Computed values

Formula, Space group, Case, Method, Remark, Result, experiment
HfSrO3, Pm-3m, same cell size and shape as SrTiO3, LDA, -, Poisson's ratio (Hill average) 0.313; longitudinal speed of sound in a polycrystal 7.877 km/s; transverse speed of sound in a polycrystal 4.113 km/s; elastic Debye temperature 606.6 K, "unstrained HfSrO3 (orthorhombic perovskite, Pnma): longitudinal speed of sound 6118 m/s (ceramic, 298 K, 91% dense, ultrasonic pulse-echo), transverse speed of sound 3531 m/s (ceramic, 298 K, 91% dense, ultrasonic pulse-echo), Debye temperature 490 K (ceramic, from elastic constants, 91% dense, ultrasonic pulse-echo)"
V4CN3, Pm-3m, external pressure of 7.5 GPa, PBEsol, -, Poisson's ratio (Hill average) 0.262; longitudinal speed of sound in a polycrystal 10.10 km/s; transverse speed of sound in a polycrystal 5.733 km/s; elastic Debye temperature 936.1 K, -
Ga4SbP3, P-43m, -, PBEsol, -, Poisson's ratio (Hill average) 0.247; Vickers hardness (empirical estimate) 6.839 GPa; longitudinal speed of sound in a polycrystal 5.379 km/s; transverse speed of sound in a polycrystal 3.117 km/s; elastic Debye temperature 367.7 K, -
alpha-PbCsI3, Pm-3m, -, PBE, -, Poisson's ratio (Hill average) 0.306; longitudinal speed of sound in a polycrystal 2.279 km/s; transverse speed of sound in a polycrystal 1.204 km/s; elastic Debye temperature 107.0 K, -
zinc-blende CuCl, F-43m, -, PBE, doubtful, Poisson's ratio (Hill average) 0.402; longitudinal speed of sound in a polycrystal 3.925 km/s, "Poisson's ratio 0.396 (zincblende, Hill average from single-crystal stiffnesses, ultrasonic pulse), longitudinal speed of sound 3.512 km/s (zincblende, Hill average from single-crystal stiffnesses, ultrasonic pulse)"
TaBaO3, Pm-3m, -, PBEsol, -, Poisson's ratio (Hill average) 0.281; longitudinal speed of sound in a polycrystal 6.076 km/s; transverse speed of sound in a polycrystal 3.352 km/s; elastic Debye temperature 465.8 K, -
rock-salt TiC, Fm-3m, -, PBE+SOC, -, Poisson's ratio (Hill average) 0.213; longitudinal speed of sound in a polycrystal 10.01 km/s; transverse speed of sound in a polycrystal 6.047 km/s; elastic Debye temperature 918.8 K, "Poisson's ratio 0.182 (rock salt), longitudinal speed of sound 10.09 km/s (ceramic, 96% dense, pulse-echo ultrasonic), transverse speed of sound 6.1 km/s (ceramic, 96% dense, pulse-echo ultrasonic), Debye temperature 916 K (single crystal)"
zinc-blende CdTe, F-43m, -, LDA, -, Poisson's ratio (Hill average) 0.349; longitudinal speed of sound in a polycrystal 3.320 km/s; transverse speed of sound in a polycrystal 1.600 km/s; elastic Debye temperature 166.0 K, "Poisson's ratio 0.4, longitudinal speed of sound 3.4 km/s (zincblende, 300 K), transverse speed of sound 1.7 km/s (zincblende, 300 K), Debye temperature 158 K (sphalerite, best fit to thermal property data)"
cubic Rb2Te, -, -, PBEsol, -, Poisson's ratio (Hill average) 0.306; longitudinal speed of sound in a polycrystal 2.481 km/s; transverse speed of sound in a polycrystal 1.310 km/s; elastic Debye temperature 118.4 K, -
PtRb2H6, Fm-3m, -, vdW-DF, -, Poisson's ratio (Hill average) 0.295; longitudinal speed of sound in a polycrystal 2.487 km/s; transverse speed of sound in a polycrystal 1.340 km/s; elastic Debye temperature 169.7 K, -
Hf2SrBaO6, Fm-3m, -, PBEsol, -, Poisson's ratio (Hill average) 0.244; longitudinal speed of sound in a polycrystal 6.310 km/s; transverse speed of sound in a polycrystal 3.674 km/s; elastic Debye temperature 503.4 K, -
rock-salt KCl, Fm-3m, -, r²SCAN+D3(BJ), -, Poisson's ratio (Hill average) 0.282; longitudinal speed of sound in a polycrystal 4.207 km/s; transverse speed of sound in a polycrystal 2.320 km/s; elastic Debye temperature 248.0 K, "Poisson's ratio 0.277 (isotropic average of measured elastic constants), longitudinal speed of sound 3.92 km/s (298 K), transverse speed of sound 2.18 km/s (sylvite, isotropic polycrystalline average), Debye temperature 230 K (low-temperature value)"
C15 Al2Y, -, -, PBE, -, Poisson's ratio (Hill average) 0.201; longitudinal speed of sound in a polycrystal 6.407 km/s; transverse speed of sound in a polycrystal 3.920 km/s; elastic Debye temperature 472.1 K, "Debye temperature 289 K (MgCu2 type, from Bloch-Grüneisen fit to resistivity, Bloch-Grüneisen resistivity fit)"
quartz-type GeO2, -, -, PBE, doubtful, Poisson's ratio (Hill average) 0.222, GeO2 (amorphous): Poisson's ratio 0.209 (298 K)
AuCu3-type In3Sc, Pm-3m, -, PBEsol, -, Poisson's ratio (Hill average) 0.319; longitudinal speed of sound in a polycrystal 3.721 km/s; transverse speed of sound in a polycrystal 1.917 km/s; elastic Debye temperature 227.7 K, -
CsCl-type AgLi, -, -, PBEsol, -, Poisson's ratio (Hill average) 0.364, -
NbLaBa2O6, Fm-3m, same cell size and shape as Ba2YNbO6, PBE, -, Poisson's ratio (Hill average) 0.336; longitudinal speed of sound in a polycrystal 6.318 km/s; transverse speed of sound in a polycrystal 3.142 km/s; elastic Debye temperature 421.3 K, -
rock-salt LiBr, Fm-3m, -, PBE, -, Poisson's ratio (Hill average) 0.219; longitudinal speed of sound in a polycrystal 3.789 km/s; transverse speed of sound in a polycrystal 2.274 km/s; elastic Debye temperature 271.0 K, "Poisson's ratio 0.253 (rock salt, 295 K, Hill average of single-crystal elastic constants, ultrasonic pulse), longitudinal speed of sound 3.624 km/s (rock salt, 295 K, Hill average of single-crystal elastic constants, ultrasonic pulse), transverse speed of sound 2.072 km/s (isotropic speed), Debye temperature 246.8 K (NaCl structure, from elastic constants)"
Cd4Te3Se, P-43m, -, LDA, -, Poisson's ratio (Hill average) 0.358; longitudinal speed of sound in a polycrystal 3.398 km/s; transverse speed of sound in a polycrystal 1.597 km/s; elastic Debye temperature 169.2 K, -
NaCl-type BaSe, -, -, LDA, -, Poisson's ratio (Hill average) 0.266; longitudinal speed of sound in a polycrystal 3.882 km/s; transverse speed of sound in a polycrystal 2.192 km/s; elastic Debye temperature 223.3 K, -
sphalerite (ZnS), -, -, optB88-vdW, -, Poisson's ratio (Hill average) 0.311; longitudinal speed of sound in a polycrystal 5.300 km/s; transverse speed of sound in a polycrystal 2.775 km/s; elastic Debye temperature 338.8 K, "Poisson's ratio 0.318 (zincblende, polycrystal, CVD multispectral grade), longitudinal speed of sound 5.31 km/s (sphalerite, mean value for mineral), transverse speed of sound 2.776 km/s (295 K, Voigt-Reuss-Hill average of measured elastic constants), Debye temperature 315 K (zincblende)"
FeNbSb half-Heusler, -, -, LDA, -, Poisson's ratio (Hill average) 0.298; longitudinal speed of sound in a polycrystal 6.042 km/s; transverse speed of sound in a polycrystal 3.241 km/s; elastic Debye temperature 420.4 K, "Debye temperature 375 K (polycrystal, calorimetric, C/T vs T² fit below 11 K)"
TiInO3, Pm-3m, -, PBE, -, Poisson's ratio (Hill average) 0.325; longitudinal speed of sound in a polycrystal 6.732 km/s; transverse speed of sound in a polycrystal 3.425 km/s; elastic Debye temperature 498.6 K, -
WO3, Pm-3m, -, AM05, -, Poisson's ratio (Hill average) 0.274; longitudinal speed of sound in a polycrystal 7.760 km/s; transverse speed of sound in a polycrystal 4.332 km/s; elastic Debye temperature 598.8 K, "WO3 (phase not stated): Debye temperature 380 K (1 to 55 K, calorimetric, heat capacity)"